When trigonal Ge7Sn5 (space group P3, trigonal) is calculated with r²SCAN+rVV10, the density of states within about 0.4 eV of the Fermi level is 0.082 states/eV per atom.

When orthorhombic Fe4NiPt (space group Pmmm, orthorhombic) is calculated with hybrid DFT (HSE06), the density of states within about 0.2 eV of the Fermi level is 0.398 states/eV per atom, the spin polarisation near the Fermi level is -48.56 % and the largest spin moment on one atom is 3.220 μB.

We ran r²SCAN+rVV10 on the (101) surface of Co4Pt3 (space group I4/mmm) (7.9 Å film) and found that its density of states within about 0.2 eV of the Fermi level is 0.945 states/eV per atom, its spin polarisation near the Fermi level is -55.22 % and its largest spin moment on one atom is 2.188 μB.

We ran r²SCAN+rVV10 on tetragonal Cr5W4(110) surface (space group I4/mmm, tetragonal) (12.6 Å film) and found that its density of states within about 0.2 eV of the Fermi level is 0.708 states/eV per atom.

We ran hybrid DFT (HSE06) on cubic MoTa2W (space group Fm-3m, cubic) and found that its density of states within about 0.4 eV of the Fermi level is 0.650 states/eV per atom.

We ran DFT (r2SCAN) on a Ga-on-Cd substitution in rhombohedral CdMgS6Zn4 (space group R3, rhombohedral) (1 in 4) (remark: doubtful: the k-mesh, or the interpolation on it, may be too coarse) and found that its mean distance from the doped site to its 4 nearest neighbours is 2.446 Å.

We ran r²SCAN+D3(BJ) on a Sb-on-Bi substitution in tetradymite Bi2STe2 (1 in 14) and found that its calculated widest gap near the Fermi level is 0.587 eV and its calculated gap between filled and empty levels is 0.587 eV. When undoped Bi2STe2 (R-3m) is measured, the band gap is 0.22 eV (polycrystal, from the Seebeck coefficient against temperature).

When a neutral interstitial N atom in monoclinic AlGa2Hf3NiRh2 (space group Cm, monoclinic) (27-atom cell, from the pure elements) is calculated with PET-OMAD-S (machine-learned potential), the formation energy is -1.26 eV.

We ran DFT (r2SCAN) on a neutral Sb monovacancy (site 1 of 2) in orthorhombic FrRbSb3 (space group Fmmm, orthorhombic) (30-atom cell) and found that its mean outward shift of the defect site's first shell of neighbours is 0.178 Å and its largest shift of a host atom is 0.185 Å.

We ran DFT (PBEsol) on monoclinic Fe2Ge3Sc2SiZr2 (space group Cm, monoclinic) and found that its formation energy is -0.81 eV per atom.

When Al3InO6 (space group C2/m) is calculated with SevenNet-0 (machine-learned potential) (remark: doubtful: the cell and its end members may not have kept one structure), the energy of mixing from Al2O3 and In2O3 in the P63/mmc structure is 73.67 meV/atom.

When a neutral Te monovacancy (next to 2 Ti and 1 Zr) in a sheet of Te8Ti3Zr (36-atom cell, from the pure elements) is calculated with DFT (PBEsol), the formation energy is 1.84 eV.